| Compound | Space group | Case | measured | Functional | Remark | Result |
|---|---|---|---|---|---|---|
| hexagonal MgGeN<sub>2</sub> | P-6m2 | - | - | DFT (LDA) | - | electronic DOS in a window of about ±0.2 eV centered on the Fermi energy 0.709 states/eV per atom |
| monoclinic Al<sub>4</sub>NPAs<sub>2</sub> | Cm | - | - | DFT-PBEsol | - | frequency of the lowest Γ-point optical mode (negative values denote imaginary frequencies) 72.21 1/cm |
| BaPbTi2O6 | Fm-3m | - | - | PET-OMat-S (machine-learned potential) | - | volume 12.8 Å^3/atom |
| tetragonal RbNa<sub>2</sub>Mn<sub>2</sub>F<sub>7</sub> | I4/mmm | - | - | DFT-r2SCAN | - | maximum local spin moment 4.580 Bohr magnetons |
| In2Al2N3P | Pmm2 | +2.25% biaxial strain in the (001) plane, other dimensions held | - | DFT-r2SCAN | - | mean distance to the closest neighbouring atom 2.082 Å; d<sub>min</sub>(N–first shell) 1.965 Å; first-shell N bond distance (max.) 2.225 Å |
| rhombohedral Hf<sub>4</sub>WC<sub>5</sub> | R-3m | (0001) plane strained biaxially by -0.5% | - | DFT-PBE | - | electronic DOS in a window of about ±0.2 eV centered on the Fermi energy 0.188 states/eV per atom |
| tetragonal VTi<sub>2</sub>MoSi<sub>8</sub> | P4/mmm | - | - | DFT (LDA) | - | crystallographic density D<sub>x</sub> 4.906 g/cm³; mean distance to the closest neighbouring atom 2.564 Å; a-axis lattice constant 3.144 Å; cell length c 16.00 Å; mean bond length between the Ti site and its 10 nearest neighbours 2.652 Å |
| hexagonal VSeTe | P-6m2 | - | - | r2SCAN+rVV10 | doubtful: it includes the strain energy of another functional's geometry | heat of formation -0.57 eV/atom |
| Hf2Nb2Mo2C5 | Cm | +1.6% biaxial strain in the (001) plane, other dimensions held | - | DFT-PBEsol | - | electronic DOS in a window of about ±0.4 eV centered on the Fermi energy 0.356 states/eV per atom; elastic strain energy 10.52 meV per atom; average in-plane stress (tensile positive) 8.537 GPa |
| cubic AlSb | Pa-3 | - | AlSb (cubic, F-43m): formation enthalpy -50.2 kJ/mol, or -0.26 eV/atom (298 K) | SevenNet-0 (machine-learned potential) | - | heat of formation -0.07 eV/atom |
| cubic LiZn | Pm-3m | - | - | DFT-r2SCAN | - | compression modulus 38 GPa |
| monoclinic ordered Ga<sub>0.75</sub>Al<sub>0.25</sub>Sb | Cm | (001) plane strained biaxially by -1.2% | - | DFT-PBEsol | - | first-shell Sb bond distance (max.) 2.660 Å; perpendicular strain ε<sub>⊥</sub> along the (001) normal 0.932 % |
| hexagonal In<sub>2</sub>SbF | P-6m2 | 1 GPa | - | rev-vdW-DF2 | - | volume 23.8 Å^3/atom |
| monoclinic RuCo<sub>2</sub>NiSi<sub>8</sub> | C2/m | (100) plane strained biaxially by -1% | - | DFT-r2SCAN | - | a-axis lattice constant 12.87 Å; b lattice parameter 3.749 Å; cell length c 6.572 Å; crystallographic density D<sub>x</sub> 5.336 g/cm³; mean distance to the closest neighbouring atom 2.297 Å; d<sub>min</sub>(Co–first shell) 2.269 Å |
| rhombohedral Sb<sub>3</sub>AsSe<sub>3</sub> | R3m | -1.2% [1-100] uniaxial strain | - | DFT (LDA) | - | volume 27.6 Å^3/atom |
| δ′-NbN | P6<sub>3</sub>/mmc | - | NbN (hexagonal epsilon-NbN, P63/mmc): bulk modulus 373.3 GPa (ceramic, 300 K, ultrasonic interferometry) | DFT (LDA) | - | compression modulus 347 GPa |
| PbP | P4/mmm | - | - | DFT-PBEsol | doubtful | average Fermi velocity 10.91 10⁵ m/s |
| fluorite-type Al<sub>2</sub>Cu | - | relaxed from Fm-3m | Al2Cu (I4/mcm): formation enthalpy -9.75 kcal/mol, or -0.141 eV/atom (298 K) | MACE-MPA-0 (machine-learned potential) | - | heat of formation -0.18 eV/atom |
| Na2Si2O5 | P4/mmm | +1% biaxial strain in the (100) plane | - | DFT-PBEsol | - | elastic strain energy -1.696 meV per atom; average in-plane stress (tensile positive) -2.758 GPa |
| orthorhombic SrCrMnO<sub>4</sub> | Pmmn | - | - | PBE+U | - | heat of formation -2.52 eV/atom |
| orthorhombic AgAuS | Cmcm | (001) plane strained biaxially by +0.75% | - | PBE0@PBE | - | calculated E<sub>g</sub>^dir 1.908 eV |
| orthorhombic ZnGa<sub>2</sub>Se<sub>4</sub> | Ama2 | - | ZnGa2Se4 (phase not stated): band gap 2.2 eV (298 K, approximate) | DFT-PBEsol | - | calculated band-gap energy 0.77 eV |
| hexagonal Laves phase HfFe<sub>2</sub> | - | +2.25% [0001] uniaxial strain, lateral dimensions fixed | - | DFT-PBE | doubtful | electronic DOS in a window of about ±0.4 eV centered on the Fermi energy 0.853 states/eV per atom; elastic strain energy 5.820 meV per atom |
| monoclinic Bi<sub>2</sub>RuFeO<sub>6</sub> | C2/m | 1.5 GPa | - | DFT-r2SCAN | - | net magnetic moment μ 0.60 Bohr magnetons per atom |